{"compound": "AuClI2K4", "space_group": "P-1", "method": "DFT (PBEsol)", "electron effective mass [electron masses]": 0.61}
{"compound": "Co6NiPt", "space_group": "C2/m", "method": "DFT (PBEsol)", "lowest optical phonon at the zone centre (negative if imaginary) [cm⁻¹]": 118.2}
{"compound": "Ag2GaMn", "space_group": "P4/mmm", "method": "mTASK", "theoretical band gap [eV]": 0.00}
{"compound": "Se8Sn2TiW", "space_group": "C2/m", "system": "-0.5% biaxial strain in the (001) plane", "method": "HLE17", "remark": "doubtful: the average over energy may be far from the value at the Fermi level itself, and can even change the other way", "density of states within about 0.4 eV of the Fermi level [states/eV per atom]": 0.507}
{"compound": "CoPt", "space_group": "Pmma", "system": "at 20 GPa", "method": "r2SCAN meta-GGA", "magnetic moment [μB per atom]": 1.25, "observed": "CoPt (L1_0, P4/mmm) at ambient pressure: saturation moment per atom 0.95 μB (sample only partially ordered, neutron diffraction)"}
{"compound": "Na6O7Si2", "space_group": "P2/c", "system": "-1% biaxial strain in the (001) plane", "method": "PET-MAD-S 1.6 (machine-learned potential)", "volume [Å³ per atom]": 12.9}
{"compound": "Pb2ScTaO6", "space_group": "Pmm2", "method": "HSE06 hybrid DFT", "remark": "doubtful: it includes the strain energy of another functional's geometry", "formation energy [eV per atom]": -2.43}
{"compound": "GdSbZr", "space_group": "I4/mmm", "system": "at 4 GPa", "method": "PBEsol+SOC", "density of states within about 0.2 eV of the Fermi level [states/eV per atom]": 0.984, "largest spin moment on one atom [μB]": 6.873, "largest orbital moment on one atom, in size [μB]": 0.050}
{"compound": "Al4NiPtRu2", "space_group": "P4mm", "method": "DFT (PBEsol)", "lowest optical phonon at the zone centre (negative if imaginary) [cm⁻¹]": 78.16}
{"compound": "Pt2CoPdNi4Si4", "space_group": "Amm2", "system": "+1% biaxial strain in the (001) plane, other dimensions held", "method": "HSE06 hybrid DFT", "density of states within about 0.4 eV of the Fermi level [states/eV per atom]": 0.210, "energy relative to the unstrained cell [meV/atom]": 3.519, "mean in-plane stress, positive in tension [GPa]": 4.526}
{"compound": "C10H4N2S2", "space_group": "P-1", "system": "-1% biaxial strain in the (010) plane", "method": "rVV10", "hole mass (harmonic mean over directions) [m_e]": 1.751, "energy relative to the unstrained cell [meV/atom]": 0.169, "mean in-plane stress, positive in tension [GPa]": -0.223}
{"compound": "Mg2SiO4", "space_group": "Fd-3m", "method": "DFT-LDA", "volume [Å³ per atom]": 9.2, "observed": "volume 9.36 Å³/atom (diffraction)"}
{"compound": "alpha-CO", "system": "-3.6% uniaxial strain along [001], other dimensions held", "method": "rev-vdW-DF2", "median energy of the optical transitions [eV]": 10.06, "energy relative to the unstrained cell [meV/atom]": 1.166, "uniaxial stress, positive in tension [GPa]": -0.177}
{"compound": "C8H6Se2", "space_group": "P2_1/c", "system": "at 6 GPa", "method": "HISS", "theoretical smallest direct gap [eV]": 3.200}
{"compound": "Al4W5", "space_group": "P-3m1", "method": "PET-OMAD-S (machine-learned potential)", "formation energy [eV per atom]": 0.16}
{"compound": "N4NbTi2Zr", "space_group": "R3m", "method": "SevenNet-0 (machine-learned potential)", "elastic constant C44 [GPa]": 154.5, "Poisson's ratio (Hill average)": 0.341, "longitudinal speed of sound in a polycrystal [km/s]": 7.771, "transverse speed of sound in a polycrystal [km/s]": 3.816, "elastic Debye temperature [K]": 579.9}
{"compound": "Co4Ga2MgV", "space_group": "P4/mmm", "method": "r2SCAN meta-GGA", "density of states within about 0.2 eV of the Fermi level [states/eV per atom]": 0.593, "spin polarisation near the Fermi level [%]": 54.42, "largest spin moment on one atom [μB]": 0.565}
{"compound": "Co3Cu5", "space_group": "P4/mmm", "method": "DFT-LDA", "density of states within about 0.2 eV of the Fermi level [states/eV per atom]": 0.923, "spin polarisation near the Fermi level [%]": -59.56, "largest spin moment on one atom [μB]": 1.520, "magnetocrystalline anisotropy (positive for an easy axis) [meV/atom]": 0.090, "magnetocrystalline anisotropy per volume (positive for an easy axis) [MJ/m³]": 1.370, "orbital moment of the most magnetic element [μB]": 0.067}
{"compound": "CoGeMo", "space_group": "Pnma", "system": "at 6 GPa", "method": "r2SCAN meta-GGA", "volume [Å³ per atom]": 12.9}
{"compound": "ordered Mg0.5Zn0.5O", "space_group": "Pm", "method": "r2SCAN meta-GGA", "volume [Å³ per atom]": 11.8}
{"compound": "ordered Sr0.5Ca0.5P2", "space_group": "C2", "method": "r2SCAN meta-GGA", "volume [Å³ per atom]": 22.5}
{"compound": "AuS3Ta", "space_group": "Cmcm", "method": "r2SCAN meta-GGA", "lattice constant a [Å]": 3.393, "lattice constant b [Å]": 14.36, "lattice constant c [Å]": 7.634, "density [g/cm³]": 8.466, "mean distance to the nearest neighbour [Å]": 2.456, "shortest distance from S to its first shell of neighbours [Å]": 2.365}
{"compound": "HfO8W2", "space_group": "P-3m1", "method": "PET-OMAD-S+D3(BJ) (machine-learned potential)", "volume [Å³ per atom]": 15.7}
{"compound": "Ge2Mg2O8Sn", "space_group": "C2/m", "method": "B3LYP", "theoretical band gap [eV]": 4.98}